Calculations on ScGaN2 in Imma with DFT (PBEsol) yield a ΔE relative to the P4/mmm configuration of -31.19 meV atom⁻¹.
Calculations on orthorhombic Ga6AlSb7 in Imm2 (at a pressure of 3 GPa) with LAK yield a computed direct band gap of 0.786 eV.
With DFT (PBEsol), we obtain for tetragonal Ta2Si in I4/mcm (+1% (001) biaxial strain) an atomic volume of 16.1 A^3/atom.
Calculations on tetragonal FeRu in P4/nmm with DFT (PBEsol) yield an atomic volume of 12.2 A^3/atom.
With PET-OMat-S+D3(BJ) (machine-learned potential), we obtain for cubic Cs2HfCl6 in Fm-3m (+3% (110) biaxial strain) an atomic volume of 32.7 A^3/atom.
Calculations on trigonal Sc2Ge2Te5 in P-3m1 (-1.2% (0001) biaxial strain) with rev-vdW-DF2 yield a computed direct band gap of 0.786 eV.
With PW91, we obtain for PbSnS2 in P4/mmm a bulk elastic modulus of 56 GPa.
Calculations on monoclinic NaOH in P21/m with GW (G0W0 from PBE) yield a computed bandgap of 5.93 eV.
Calculations on tetragonal SmB5P in P4mm (uniaxial strain ∥ [001]: +3.6%) with DFT (PBE) yield an average lateral strain of -0.545 %.
Calculations on tetragonal Sr2RuSnO6 in I4/m (uniaxial strain ∥ [001]: +0.5%) with MACE-MPA-0 (machine-learned potential) yield an atomic volume of 13.3 A^3/atom.
Experimentally, CdCl2 (R-3m) has a band gap of 6.4 eV (single crystal, near-normal-incidence reflectance). Calculations on rhombohedral CdCl2 in R-3m with HSE06@PBE yield a computed direct band gap of 4.901 eV.
Calculations on monoclinic CoAu2AgSn4 in P2/m (uniaxial strain ∥ [010]: +1%) with MACE-MPA-0 (machine-learned potential) yield an atomic volume of 22.0 A^3/atom.
With DFT (LDA), we obtain for YIn2N3 in Immm (remark: doubtful: the gap is so narrow that the bands may be inverted) an orientationally averaged effective hole mass (harmonic average) of 0.452 m_0.
Calculations on trigonal Li2GaAlO4 in P-3m1 with MACE-MPA-0 (machine-learned potential) yield an atomic volume of 10.7 A^3/atom.
As measured, WS2 (P63/mmc) has a highest zone-centre phonon of 438 cm⁻¹ (at 300 K, by infrared reflectance, on a pressed pellet). With PBE+D3(BJ), we obtain for 3R-WS2 in R3m (+1.6% uniaxial strain along [11-20]) (remark: without LO-TO splitting) an ω_max(Γ) of 428 cm^-1.
With DFT (r2SCAN), we obtain for orthorhombic Sn3CO8 in Cmmm (remark: doubtful: it includes the strain energy of another functional's geometry) a formation energy per atom of -1.05 eV atom⁻¹.
With DFT (r2SCAN), we obtain for hexagonal NbWTe4 in P-6m2 an electronic DOS in a window of about ±0.2 eV centered on the Fermi energy of 0.528 states/eV per atom.
Measurements on GaN (P63mc) find a volume of 11.52 Å³/atom (diffraction). Calculations on wurtzite GaN in P63mc with DFT (r2SCAN) yield an atomic volume of 11.4 A^3/atom.
When SiC (F-43m) is measured, the volume is 10.35 Å³/atom (diffraction). Calculations on 3C-SiC with RPBE yield an atomic volume of 10.5 A^3/atom.
Calculations on a nanosheet of PbSe with PW91 yield an ionisation energy of 4.53 eV.
Calculations on hexagonal Nb4N2O in P-6m2 with DFT (PBEsol) yield a formation energy per atom of -1.00 eV atom⁻¹.
With DFT (PBE), we obtain for trigonal LiAlS2 in P3m1 a polycrystalline shear modulus in the Voigt-Reuss-Hill approximation of 18.51 GPa, an isotropic Young's modulus in the Voigt–Reuss–Hill (VRH) scheme of 47.95 GPa, an elastic stiffness constant C11 of 83.53 GPa, an elastic stiffness constant C12 of 36.68 GPa and an elastic stiffness constant C13 of 17.97 GPa.
Calculations on InB3N3P in Pmm2 with HSE06@PBE (remark: doubtful: the step to a band edge, which was taken from another method's bands, may not hold here) yield a computed bandgap of 1.43 eV.
With DFT (PBE), we obtain for rhombohedral HgZnS2 in R3m (-1.6% (11-20) biaxial strain) a computed bandgap of 0.33 eV.
With MACE-MPA-0 (machine-learned potential), we obtain for monoclinic Hf3PtSi4 in Pm a bulk elastic modulus of 121 GPa.
Calculations on rhombohedral Na2NbBiO6 in R3 with MACE-MPA-0 (machine-learned potential) yield a formation energy per atom of -1.93 eV atom⁻¹.
In the lab, HfO2 (P21/c) shows a volume of 11.53 Å³/atom (diffraction). With WC, we obtain for monoclinic HfO2 in P21/c an atomic volume of 11.4 A^3/atom.
Calculations on a nanosheet of CrCl3 (under an in-plane biaxial strain of +1.5%) with DFT (PBEsol) yield an E_vac − E_CBM of 4.81 eV.
With DFT (PBEsol), we obtain for chalcopyrite MgSiN2 (+3% axial strain along [110] at fixed cross-section) a frequency of the lowest Γ-point optical mode (negative values denote imaginary frequencies) of 274.2 cm^-1.
Calculations on cubic Na3AgO in Pm-3m ((001) biaxial strain, ε∥ = -2.4%, ε⊥ = 0) with DFT (LDA) yield a computed bandgap of 0.19 eV.
With rVV10, we obtain for tetragonal Ca2TiRuO6 in P4/mmm an atomic volume of 11.9 A^3/atom.
With DFT (PBE), we obtain for trigonal CdZn5S3Se3 in P3m1 (+2.25% shear deformation between [1-100] and [11-20]) a computed direct band gap of 1.073 eV.